DFT results

- CsCoCl4 (C2/c): r2SCAN+rVV10 density 3.22 g/cm³, energy above competing phases 73 meV/atom, cohesive energy 3.23 eV/atom
- CsAlF4 (cesium tetrafluoroaluminate) (No. 123): HSE06 volume 15.3 Å³ per atom; vs measured: CsAlF4 (P-62m): volume 16.12 Å³/atom (diffraction)
- NaMn2O4 (No. 4): r2SCAN+U magnetic moment 0.00 μB per atom
- NaBaAs (No. 129): DD-r2SCANH with spin-orbit coupling excess of the least direct gap over the band gap by DD-r2SCANH 0.10 eV
- YPoCl (No. 59): r2SCAN+rVV10 formation energy -1.90 eV per atom
- EuRh5InAs2 (No. 123): r²SCAN magnetic moment 0.69 μB per atom
- Li2IrGa (R-3m): r²SCAN formation energy -0.38 eV per atom
- K3AlH6 (P21/c): HSE06 theoretical band gap 3.98 eV